With DFT-HSE06, we obtain for the (110) surface plane of FeCo (space group Pm-3m, No. 221) (9.9 Å slab) a magnetic moment per atom of 2.48 Bohr magnetons per atom.
With DFT-r2SCAN, we obtain for Li substituting for Au (5-fold site) in Ba2Au3CuAs4 (space group C222) (1 in 9) a length of lattice vector a of 6.521 Å, a b-axis lattice constant of 6.535 Å, a cell parameter along the c axis of 10.49 Å, an average nearest-neighbor distance at the 5-coordinate dopant site of 2.599 Å and a relative change in volume per atom of -0.802 %.
With DFT-r2SCAN, we obtain for MoSi7C8 (space group P3m1, No. 156) a length of lattice vector a of 3.087 Å and a cell parameter along the c axis of 20.64 Å.
With DFT-HSE06, we obtain for Zr4N3O (space group Cmmm, No. 65) a volume of 11.9 A^3/atom.
With DFT-HSE06, we obtain for langasite-type Sr3Fe3Si2NbO14 (remark: not the ground state) a calculated largest eigenvalue gap in the neighborhood of the Fermi level of 3.756 eV, a calculated gap between the highest occupied and lowest unoccupied levels of 3.756 eV and a maximum spin magnetic moment on a single atom of 4.013 Bohr magnetons. In experiments on it, the ordered moment is 3.87 μB (for Fe, 1.8 K, neutron powder diffraction).
With PET-MAD-S 1.6 (machine-learned potential), we obtain for Pt5Rh4 (space group I4/mmm, No. 139) a volume of 14.6 A^3/atom.
With DFT-HSE06, we obtain for Ag substituting for Pt in L12 Pt3In (space group Pm-3m) (1 in 24) a N(E) within ~0.4 eV of E_F of 0.526 states/eV per atom.
With AM05, we obtain for Sc4MoAl3 (space group Fmmm) (remark: doubtful: the average over energy may be far from the value at the Fermi level itself, and can even change the other way) a N(E) within ~0.4 eV of E_F of 0.691 states/eV per atom.
Calculations on Ga4PAs2Sb (space group P-4m2) with DFT-r2SCAN yield a length of lattice vector a of 4.059 Å and a cell parameter along the c axis of 11.45 Å.
With DFT-PBEsol, we obtain for Ba2CN2BrCl (space group P1) (remark: doubtful: it relaxed to a cell whose proportions differ from the given one's by over 8%) a reciprocal of the direction-averaged inverse hole effective mass of 5.909 m_0.
With DFT-r2SCAN, we obtain for a sheet of InTe an ionization energy of 5.62 eV.
With MEAM (force field), we obtain for Al2Fe5 (space group R-3m, No. 166) a volume of 12.1 A^3/atom.
Calculations on the (10-10) surface plane of Ti2WO6 (space group P-31m, No. 162) (4.3 Å slab) with PET-OMat-S (machine-learned potential) yield a surface energy σ of 1.49 J/m^2.
With DFT-PBEsol, we obtain for In2TeS4 (space group I4/m, No. 87) (remark: doubtful) a reciprocal of the direction-averaged inverse hole effective mass of 2.144 m_0.
With DFT-PBEsol, we obtain for KGaPH (space group P3m1) a formation energy of -0.40 eV/atom.
With r2SCAN+rVV10, we obtain for Pd12RhCo2 (space group C2/m, No. 12) a spin polarization near E_F of -39.02 % and a maximum spin magnetic moment on a single atom of 2.298 Bohr magnetons.